Computed values

## Cd5HgS3Te3 (Cm), +1.6% biaxial strain in the (001) plane
LAK results
average electron effective mass: 0.11 m0

## HfGa$_2$F$_8$ (C2/m, No. 12)
G0W0+BSE results
electron–hole binding energy of the lowest direct excitonic state: 1.141 eV
energy of the first bright exciton: 6.128 eV
BSE refractive index at 589 nm: 1.628

## NpCu$_4$Al$_8$ (I4/mmm, No. 139), (001) biaxial strain, ε = +4.5%
GGA-PBEsol results
volume per atom: 15.8 Å³/atom

## RuAu2O2F4 (C2/m)
r²SCAN results
remark: doubtful: it relaxed to a cell whose proportions differ from the given one's by over 8%
formation enthalpy: -1.00 eV atom⁻¹

## TiNb$_3$Co$_7$Al (R3m, No. 160)
GGA-PBEsol results
density of states within about 0.4 eV of the Fermi energy: 1.346 states/eV per atom
degree of spin polarisation around E$_F$: -3.00 %

## Zr$_2$N$_2$Te (P-3m1, No. 164), +0.75% axial strain in the [11-20] direction
GGA-PBEsol results
volume per atom: 16.4 Å³/atom

## MoRu$_8$ (I4/mmm, No. 139)
HSE06 results
calculated band-gap energy: 0.00 eV

## CoPtRu2Al4 (P4mm)
GGA-PBEsol results
calculated band-gap energy: 0.00 eV

## Fe$_2$Co$_4$Pd (R3m, No. 160)
r²SCAN results
remark: doubtful: it includes the strain energy of another functional's geometry
formation enthalpy: 0.07 eV atom⁻¹

## Mn2Ga2Si (P-3m1), spins alternating (11-20) planes
mBEEF results
magnetic moment: 0.00 Bohr magnetons per atom

## MnAl$_2$B$_2$ (P4/mbm, No. 127)
r²SCAN results
formation enthalpy: -0.11 eV atom⁻¹

## KSnAs (P6$_3$mc, No. 186)
r²SCAN results
calculated lowest direct band-gap energy E$_{dir}$: 0.701 eV

## Co$_{21}$NiPt$_2$ (Immm, No. 71), under an applied pressure of 1.5 GPa
GGA-PBEsol results
magnetic moment: 1.48 Bohr magnetons per atom

## Ta$_3$WSi$_2$C$_6$ (P3m1, No. 156)
r²SCAN results
ρ: 9.318 g cm⁻³
average nearest-neighbor distance ⟨d$_{NN}$⟩: 1.988 angstrom
cell length a: 3.239 angstrom
c-axis lattice parameter: 16.77 angstrom
average distance from the Ta site to its 4 nearest neighbors: 2.066 angstrom

## C$_{12}$H$_4$N$_2$Te$_2$ (P-1, No. 2)
rVV10 results
bulk modulus B$_0$: 13 GPa

## ZnSbSe2I (C2/m)
HSE06 results
calculated band-gap energy: 1.92 eV

## Cd2Zn3S2Te3 (R3m), +2% biaxial strain in the (0001) plane
HSE06 results
calculated lowest direct band-gap energy E$_{dir}$: 1.103 eV
strain energy: 5.746 meV per atom
half-trace of the in-plane stress tensor (compression negative): 1.795 GPa

## ZrTi$_3$Ge$_2$ (Fmm2, No. 42)
r²SCAN results
largest Ge–ligand distance in the first coordination shell: 2.761 angstrom

## lithium hexafluoroantimonate(V) (Fm-3m, No. 225)
SevenNet-l3i5 (machine-learned potential) results
formation enthalpy: -2.58 eV atom⁻¹

## Cu$_6$Pd$_2$BiSb (P-6m2, No. 187)
r²SCAN results
ρ: 9.402 g cm⁻³
average nearest-neighbor distance ⟨d$_{NN}$⟩: 2.467 angstrom
cell length a: 4.328 angstrom
c-axis lattice parameter: 10.07 angstrom
average distance from the Pd site to its 8 nearest neighbors: 2.710 angstrom

## 2H-niobium disulphide (P6$_3$/mmc, No. 194)
rev-vdW-DF2 results
calculated band-gap energy: 0.00 eV
experimental value: band gap = 0 eV (a metal, no gap)

## BaSrO2 (P4/mmm)
r²SCAN+rVV10 results
formation enthalpy: -2.89 eV atom⁻¹

## Ti$_4$SiC$_2$N$_3$ (R3m, No. 160)
RPA@r²SCAN results
formation enthalpy: -1.08 eV atom⁻¹

## Co$_2$NiCu (P2$_1$/m, No. 11), +3% axial strain in the [100] direction
EAM (force field) results
strain energy: 5.453 meV per atom
tension-positive uniaxial stress: 5.026 GPa